Calculated properties

| Formula | Symmetry | Case | Functional | Remark | Result | measured |
|---|---|---|---|---|---|---|
| tetragonal CdSnO2 (cadmium tin oxide) | P4mm | - | PBE+D3(BJ) | doubtful | cell parameter a 3.975 Å; d_min(Sn–first shell) 2.220 Å; longest Sn–X distance (X = first-shell neighbor) 2.220 Å | - |
| MgCd3Se4 | Amm2 | on the lattice of MgCd3S4 | HSE06@PBE | - | calculated smallest direct gap 2.083 eV | - |
| CaFe2O4 | I41/amd | - | GGA-PBEsol | - | volumetric mass density 4.352 g/cm3; mean nearest-neighbour (NN) spacing 2.015 Å; cell parameter a 5.955 Å; lattice parameter c 9.287 Å; ⟨d⟩ from the Ca site to its 4 NNs 2.180 Å | CaFe2O4 (Pnma): density = 4.68 g/cm³ |
| tetragonal PbTiO3 | P4mm | -1% biaxial strain in the (110) plane | optB88-vdW | - | calculated smallest direct gap 2.293 eV | - |
| monoclinic CdHg5Te6 (cadmium mercury telluride) | C2 | biaxial ε∥ = +2%, (001) plane | GGA-PBE | - | cell parameter a 22.43 Å; cell length b 4.931 Å; lattice parameter c 7.890 Å; volumetric mass density 7.511 g/cm3; mean nearest-neighbour (NN) spacing 2.746 Å; d_min(Cd–first shell) 2.841 Å | - |
| trigonal CaZnO2 (calcium zinc oxide) | P3m1 | - | B3LYP+D4 | - | calculated band gap Eg 3.65 eV | - |
| cubic Ca4SeTe3 | Pm-3m | - | revTPSS | doubtful: it includes the strain energy of another functional's geometry | E_form -1.82 eV per atom | - |
| ZrO2 | Fm-3m | - | r²SCAN+rVV10 | - | atomic volume 10.9 Å³/atom | volume = 10.99 Å³/atom (diffraction) |
| 3R-Se2W | - | P = 3 GPa | LDA (VWN) | - | calculated band gap Eg 0.69 eV | Se2W (P63/mmc): band gap = 1.2 eV (n-type) |
| orthorhombic FeIP | Pmn2_1 | +2% uniaxial strain parallel to [010] | GGA-PBEsol | - | atomic volume 17.8 Å³/atom | - |
| monoclinic ScYAl2N4 (scandium yttrium aluminum nitride) | P2/m | biaxial ε∥ = -1.5%, (010) plane | SevenNet-0+D3(BJ) (machine-learned potential) | - | strain energy 5.656 meV/atom; ⟨σ∥⟩ (tension positive) -5.753 GPa | - |
| monoclinic CHf2N3Ti2 | Cm | - | GGA-PBEsol | doubtful: it includes the strain energy of another functional's geometry | E_form -1.66 eV per atom | - |
| monoclinic Hf2TaNiSi4 (hafnium tantalum nickel silicide) | Pm | - | GGA-PBEsol | - | density of electronic states g(E) within roughly 0.2 eV on either side of the Fermi level 0.443 states/eV per atom | - |
| tetragonal Zn4CdS5 (zinc cadmium sulfide) | I-4m2 | - | GGA-PBEsol | - | volumetric mass density 4.379 g/cm3; mean nearest-neighbour (NN) spacing 2.344 Å; cell parameter a 3.842 Å; lattice parameter c 27.45 Å; ⟨d⟩ from the Zn site to its 4 NNs 2.328 Å | - |
| 4H-CGe | - | biaxial ε∥ = -2%, (0001) plane | GFN1-xTB (tight binding) | without LO-TO splitting | top zone-centre optical mode 699 cm⁻¹ | - |
| monoclinic S5Se3Sn4 | Cm | biaxial ε∥ = -0.5%, (001) plane | GGA-PBEsol | doubtful | directionally averaged hole effective mass (harmonic mean) 0.550 m₀ | - |
| NaYO2 | R-3m | - | GGA-PBE | - | atomic volume 14.1 Å³/atom | NaYO2 (C2/c): volume = 13.62 Å³/atom (diffraction) |
| trigonal Au-Ag-Sn-Bi compound Au7Ag3Sn2Bi3 | P3m1 | - | GGA-PBE | - | volumetric mass density 11.94 g/cm3; mean nearest-neighbour (NN) spacing 2.869 Å; cell parameter a 4.641 Å; lattice parameter c 19.14 Å; d_avg (Ag site to first-shell neighbours) 3.043 Å | - |
| HfSTe | P3m1 | - | r²SCAN+rVV10 | - | atomic volume 26.5 Å³/atom | - |
| SbBa3 | Fm-3m | - | GGA-PBE | - | atomic volume 42.3 Å³/atom | - |
| rock-salt LuTe | Fm-3m | - | PBE+D3 | - | E_form -1.14 eV per atom | - |
| trigonal C2MoSi | P3m1 | P = 8 GPa | GGA-PBEsol | - | relative volume change -3.250 % | - |
| Ga2AlAs3 | Imm2 | - | HSE06@PBE | - | calculated smallest direct gap 1.378 eV | - |
| Sn7Si | P-43m | - | revTPSS | - | atomic volume 32.9 Å³/atom | - |